Calculations on Sr2AlSbO6 [No. 225] with r2SCAN yield a density of 5.94 g/cm^3, an energy relative to competing phases of -28 meV per atom and a cohesive energy of the solid of 5.46 eV atom⁻¹.
Calculations on TaGeAs [No. 107] with r2SCAN yield a compression modulus of 154 GPa.
Calculations on Ta3Fe2Si3 [No. 63] with r2SCAN yield a density of 11.19 g/cm^3, an energy relative to competing phases of 53 meV per atom, a cohesive energy of the solid of 6.39 eV atom⁻¹ and a density of states at the Fermi level of 0.42 per eV per atom.
Calculations on Cu2SiTe3 [Imm2] with r2SCAN yield a formation enthalpy of -0.11 eV atom⁻¹.
With r2SCAN+U, we obtain for Li3Ni2RuO6 [No. 12] a density of 5.11 g/cm^3, an energy relative to competing phases of 59 meV per atom and a density of states at the Fermi level of 0.11 per eV per atom.
Calculations on Cr2VO6 [No. 136] with r2SCAN yield a density of 4.84 g/cm^3, an energy relative to competing phases of 34 meV per atom, a cohesive energy of the solid of 5.55 eV atom⁻¹ and a density of states at the Fermi level of 0.16 per eV per atom.
Calculations on CaIr4Zn2Ge2 [No. 139] (compare: mixture) with LDA yield a DFT-LDA atomic volume of 15.33 A^3/atom and an E_form calculated within the LDA of -0.432 eV atom⁻¹.
Calculations on CuZr3S6 [No. 148] (compare: mixture) with PBE yield an equilibrium volume V_0 (GGA-PBE) of 20.44 A^3/atom and a PBE formation energy of -1.372 eV atom⁻¹.
With PBEsol, we obtain for IrOsO4 [No. 109] a calculated bandgap of 0.00 eV.
Calculations on NaFeS2 [No. 33] with r2SCAN yield a maximum local magnetic moment of 3.42 μ_B, a magnetization of 0.00 T and a min(E_non-FM) − E_FM of -507 meV per magnetic atom.
With r2SCAN, we obtain for Ba2EuSbO6 [R-3] a density of 6.95 g/cm^3, an energy relative to competing phases of -113 meV per atom and a cohesive energy of the solid of 5.33 eV atom⁻¹. In the lab, Ba2EuSbO6 (Fm-3m) shows a density of 6.996 g/cm³.
With HSE06, we obtain for LaAgTi2O6 [No. 123] a formation enthalpy of -2.87 eV atom⁻¹.
With r2SCAN, we obtain for Tl2Cd2Te3 [Cmc21] a cell volume per atom of 37.0 A^3/atom.
With r2SCAN, we obtain for Ni7Te4 [No. 115] a compression modulus of 121 GPa.
With HSE06, we obtain for Tl2PdBr6 [No. 225] a calculated bandgap of 1.16 eV.
Calculations on Mg2Ta2Ir3Pt [No. 132] with PBE yield a density of 15.49 g/cm^3, an energy relative to competing phases of 54 meV per atom, a cohesive energy of the solid of 6.45 eV atom⁻¹ and a density of states at the Fermi level of 0.33 per eV per atom.
With an optimally tuned hybrid (PBE-based, with a spin-orbit correction), we obtain for tetragonal sodium thioantimonate a calculated E_g,dir − E_g,fund (OT hybrid functional) of 0.00 eV.
Calculations on Cs2FeCl4 [Imma] with r2SCAN+U+rVV10 yield a formation enthalpy of -1.82 eV atom⁻¹.
Calculations on Ag3Cu2F7 [No. 65] with r2SCAN yield a cell volume per atom of 12.7 A^3/atom.
Calculations on Ba3Y4O9 [No. 155] with r2SCAN yield a density of 5.54 g/cm^3, an energy relative to competing phases of 24 meV per atom and a cohesive energy of the solid of 6.46 eV atom⁻¹.
With PBE, we obtain for Re3Si4As3 [No. 229] a cell volume per atom of 16.7 A^3/atom.
Calculations on manganese carbodiimide [No. 122] with r2SCAN yield a cell volume per atom of 13.8 A^3/atom.
Calculations on rhombohedral barium bismuthate with r2SCAN+rVV10 yield a cell volume per atom of 16.4 A^3/atom. Measurements on it find a volume of 16.52 Å³/atom (diffraction).
With r2SCAN+rVV10, we obtain for PaCl4F [No. 87] a magnetic moment per atom of 0.00 μB per atom.